Calculated properties

| Crystal | Space group | Case | Functional | Remark | Result | measured |
|---|---|---|---|---|---|---|
| ordered Hf$_{0.75}$Ti$_{0.25}$O$_2$ | I$\bar{4}$2m, no. 121 | - | SevenNet-l3i5+D3(BJ) (machine-learned potential) | - | volume 10.8 Å³/atom | - |
| ordered GaP$_{0.25}$As$_{0.25}$Sb$_{0.5}$ | Cm, no. 8 | (001) plane strained biaxially by +1.6% | DFT-PBEsol | - | volume 25.2 Å³/atom | - |
| B6N5As | R32 | - | GFN1-xTB (tight binding) | - | volume 10.2 Å³/atom | - |
| ordered In$_{0.5}$Al$_{0.5}$As$_{0.5}$Sb$_{0.5}$ | P3m1, no. 156 | - | rSCAN | - | computed lowest direct band-gap energy E$_{dir}$ 0.342 eV | - |
| B$_6$N$_5$P | R32, no. 155 | at p = 2 GPa | rev-vdW-DF2 | - | lattice constant a 4.563 angstrom; unit-cell parameter c 19.47 angstrom; D$_{calc}$ 2.353 g/cm3; mean NN distance 1.498 angstrom; minimum first-shell coordination distance d$_{min}$ of B 1.422 angstrom; longest B bond length in the first coordination shell 1.522 angstrom | - |
| ordered Mg$_{0.5}$Cd$_{0.5}$Co$_2$O$_3$ | Cm, no. 8 | - | DFT-PBE | not the ground state | magnetic moment per atom 1.00 Bohr magnetons per atom | - |
| C14 ZrMn$_2$ | - | +0.75% [11$\bar{2}$0] uniaxial strain | DFT-PBEsol | - | lattice constant a 4.849 angstrom; unit-cell parameter c 8.084 angstrom; D$_{calc}$ 8.065 g/cm3; mean NN distance 2.547 angstrom; minimum first-shell coordination distance d$_{min}$ of Mn 2.381 angstrom; longest Mn bond length in the first coordination shell 2.490 angstrom | unstrained ZrMn2 (C14, P63/mmc): a = 5.03 Å (X-ray diffraction) |
| TiRuO$_3$ | R3c, no. 161 | +1% [0001] uniaxial strain | DFT-PBEsol | - | volume 10.0 Å³/atom | - |
| Mg3BiH3 | Pm-3m | - | DFT-PBEsol | - | volume 21.1 Å³/atom | - |
| rock-salt PbSe | Fm-3m | - | rVV10 | - | volume 29.9 Å³/atom | volume 28.71 Å³/atom (diffraction) |
| yttrium chromite | R$\bar{3}$c, no. 167 | - | DFT (LDA) | not the ground state | heat of formation -3.09 eV/atom | - |
| ordered Ti$_{0.5}$Zr$_{0.5}$O$_2$ | P$\bar{4}$m2, no. 115 | - | DFT-PBEsol | - | computed band gap 2.37 eV | Ti0.5Zr0.5O2 (alloy, Pbcn): band gap 3.65 eV (diffuse reflectance at room temperature) |
| MgZnO2 | Cm | +1% biaxial strain in the (100) plane | DFT-PBEsol | - | computed band gap 1.93 eV | Mg0.5Zn0.5O (alloy): band gap 4.5 eV (film) |
| Ga$_3$P$_2$As | I$\bar{4}$m2, no. 119 | - | DFT-PBEsol | - | θ$_D$^el 394.6 K | - |
| Zr$_3$VCN$_3$ | Amm2, no. 38 | - | DFT-PBEsol | - | computed band gap 0.00 eV | - |
| yttrium niobate | P2$_1$/c, no. 14 | (100) plane strained biaxially by -0.5% | DFT (LDA) | - | volume 12.6 Å³/atom | unstrained YNbO4 (C2/c): volume 12.36 Å³/atom (diffraction) |